barium antimonate (BaSb2O6) in P-31m, No. 162, neutral Sb vacancy defect, 27-atom cell, μi = μi(pure element) by SevenNet-l3i5 (machine-learned potential) -> E_f 12.76 eV
chalcopyrite zinc germanium arsenide(110) surface in I-42d, No. 122, 10.2 Å slab by GGA-PBEsol -> E_vac − E_CBM 4.58 eV; vs measured: ZnGeAs2 (chalcopyrite, I-42d): electron affinity = 4.2 eV
HfSnS2Se2 in P2/m, No. 10, neutral S vacancy defect, biaxially strained by +0.5% in the (100) plane, supercell of 24 atoms, pure-element chemical potentials by DFT-LDA (remark: doubtful: it includes the strain energy of another functional's geometry) -> E_f 1.35 eV
TaW2(001) surface in Fmmm, No. 69, 6.8 Å slab by SevenNet-l3i5 (machine-learned potential) -> surface energy σ 3.01 J m⁻²
copper diphosphide (CuP2) in P2_1/c, No. 14 by PBEsol+D4 -> calculated maximum gap around the Fermi energy 0.675 eV, calculated occupied-unoccupied gap 0.675 eV; vs measured: band gap = 1.51 eV (optical absorption edge at room temperature)
WMoS2Se2 in P-6m2, No. 187, Nb substitutional on Mo, on 1 of 4 sublattice sites by PBE+D3(BJ) -> substitutional energy -0.85 eV
In3Ga2P3As2(010) surface in Imm2, No. 44, 8.1 Å slab by r²SCAN -> E_vac − E_CBM 4.00 eV
monoclinic ZrO2 in P21/c, (010) surface, 5.2 Å film by RPBE -> calculated min. direct gap 2.435 eV; vs measured: bulk ZrO2 (monoclinic, P21/c): smallest direct gap = 5.3 eV (electron energy loss spectroscopy)